Calculated properties

trigonal InAlNSb [P3m1] was studied in GGA-PBE, where its density of states within about 0.2 eV of the Fermi energy equals 0.222 states/eV per atom. A two-dimensional crystal of orthorhombic ordered Sb2S1.5Se1.5 [Pmc2_1] (2L) was studied in PBE+D3(BJ), where its mean distance to the closest neighbouring atom equals 2.610 angstrom, its distance between the outermost atomic planes equals 10.77 angstrom and its avg. interlayer spacing equals 5.709 angstrom. Within GGA-PBE, a sheet of Bi2Sb2SeSTe4 is found to have an ionisation energy of 5.2 eV. A neutral argon interstitial (Ar_i) in monoclinic ordered In0.75Al0.25N [Pm] (vs. pure elements, 32 atoms/cell) was studied in r2SCAN meta-GGA, where its formation energy equals 6.1 eV. A two-dimensional crystal of monoclinic ordered GeSe0.5Te0.5 [P2_1/m] (1L) was studied in SevenNet-l3i5 (machine-learned potential) (remark: doubtful: it includes the strain energy of another functional's geometry), where its ΔHf equals -0.1 eV/atom. Within GGA-PBE, tetragonal PtAu [P4/mmm] (remark: doubtful) is found to have a density of states within about 0.4 eV of the Fermi energy of 0.788 states/eV per atom. Within GGA-PBE, VMoN2 [P-3m1] (remark: doubtful: it includes the strain energy of another functional's geometry) is found to have a ΔHf of -0.8 eV/atom. Within GGA-PBE, the (110) surface of PdZnAl [F-43m] (4.1 Å film) (remark: doubtful: it includes the strain energy of another functional's geometry) is found to have a surface formation energy of 1.0 J m⁻². trigonal MnP2O6 [P-31m] was studied in GGA-PBEsol, where its cell length a equals 4.526 angstrom and its lattice parameter c equals 4.688 angstrom. A chlorine-on-selenium substitution (ClSe) (site 3 of 4) in trigonal PtSSe [P3m1] (substituted fraction x = 1/12) was studied in PET-MAD-S 1.6 (machine-learned potential) (remark: doubtful: it includes the strain energy of another functional's geometry), where its energy of substitution equals 0.3 eV. A neutral lead monovacancy (VPb) in orthorhombic Pb2ScNbO6 [Amm2] (supercell size: 30 atoms) was studied in HSE06 hybrid DFT, where its calculated largest gap near EF equals 1.972 eV and its calculated HOMO-LUMO gap equals 1.503 eV. Experiment gives undoped Pb2ScNbO6 (alloy, Pm-3m) a band gap of 3.2 eV (optical absorption edge). Within MACE-MPA-0 (machine-learned potential), a neutral nitrogen monovacancy (VN) (site 1 of 2) in orthorhombic Ti4CN3 [Cmmm] (vs. pure elements, 32 atoms/cell) is found to have a formation energy of 3.0 eV. Within WC, the (110) GaAs surface (4.0 Å thick) is found to have an ionisation energy of 5.2 eV. As measured, it has an ionisation energy of 5.47 eV ((110) face). Within DFT-LDA, a neutral Si-on-Ge antisite (site 2 of 4) in SiGe7 [Cmm2] (under -1% of biaxial strain in the (110) plane, 32-atom cell, Si-rich) (remark: doubtful: it includes the strain energy of another functional's geometry) is found to have a formation energy of 0.1 eV. the (11-20) rhombohedral Zr2CN surface [R-3m] (8.2 Å thick) was studied in GGA-PBEsol, where its density of states within about 0.2 eV of the Fermi energy equals 0.264 states/eV per atom. Within GGA-PBEsol, a neutral nitrogen monovacancy (VN) (site 4 of 6) in orthorhombic Y3Sc5N8 [Pmm2] (supercell size: 32 atoms) is found to have a mean outward displacement of first-shell atoms from the defect site of 0.107 angstrom and a max. displacement of host atoms of 0.129 angstrom. Cl substituting for S (site 1 of 2) in 3R-NbS2 [R3m] (12.5% Cl) was studied in GFN1-xTB (tight binding), where its density of states within about 0.4 eV of the Fermi energy equals 0.774 states/eV per atom. monoclinic B4PN3 [Cm] was studied in MACE-MPA-0 (machine-learned potential), where its cell volume per atom equals 7 Å3/atom. Within HSE06 hybrid DFT, a zinc-on-mercury substitution (ZnHg) (next to 3 S and 1 Te) in trigonal Hg3S2Te [P3m1] (substituted fraction x = 1/12) is found to have a calculated HOMO-LUMO gap of 0.000 eV. Within PET-MAD-S 1.6 (machine-learned potential), the (100) surface of CaGaN [P4/nmm] (5.3 Å film) is found to have a surface formation energy of 1.3 J m⁻². the (001) tetragonal LiAlO2 surface [P4_12_12] (6.3 Å thick) was studied in GGA-PBEsol, where its ionisation energy equals 6.4 eV. A two-dimensional crystal of Hf3SnS6Se2 was studied in rev-vdW-DF2 (remark: doubtful: it includes the strain energy of another functional's geometry), where its ΔHf equals -1.3 eV/atom. monoclinic KAgO2 [P2_1/c] was studied in GGA-PBE, where its calculated VBM–CBM gap equals 0.4 eV. Within rev-vdW-DF2, a sheet of GeSe2 [P-3m1] (1 layer) is found to have a ΔHf of -0.1 eV/atom.